{"formula": "BaB2O4", "sg": "R3c", "xc": "DFT-HSE06", "calculated Eg [eV]": 6.54, "observed": "band gap 6.2 eV (β, single crystal, 298 K, direct)"}
{"formula": "KNi2AlO6", "sg": "Cmcm", "xc": "r²SCAN+rVV10", "formation energy per atom [eV atom⁻¹]": -1.79}
{"formula": "La2CuAlO6 (lanthanum copper aluminum oxide)", "sg": "R-3, no. 148", "xc": "DFT-HSE06", "largest local moment [μ_B]": 1.13, "net magnetization [T]": 0.00, "energetic preference for ferromagnetism over the lowest-lying alternative ordering [meV per magnetic atom]": -11}
{"formula": "YLaOSe2", "sg": "P21/m, no. 11", "xc": "DFT-HSE06", "calculated Eg (direct) [eV]": 2.65}
{"formula": "K3Li3P2", "sg": "R-3m", "xc": "r²SCAN+rVV10", "magnetic moment per atom [μB per atom]": 0.00}
{"formula": "BaIn2O4 (barium indium oxide)", "sg": "Fd-3m, no. 227", "xc": "r²SCAN+rVV10", "G-modulus [GPa]": 23, "Young's modulus (Y) [GPa]": 64}
{"formula": "CrO(OH)", "sg": "Pmn21", "xc": "r²SCAN+U", "largest local moment [μ_B]": 2.41, "net magnetization [T]": 0.00, "energetic preference for ferromagnetism over the lowest-lying alternative ordering [meV per magnetic atom]": -3}
{"formula": "KTlCl4 (potassium thallium chloride)", "sg": "I41/a, no. 88", "xc": "r²SCAN+rVV10", "average volume per atom [Å³/atom]": 29.5, "observed": "volume 30.33 Å³/atom (diffraction)"}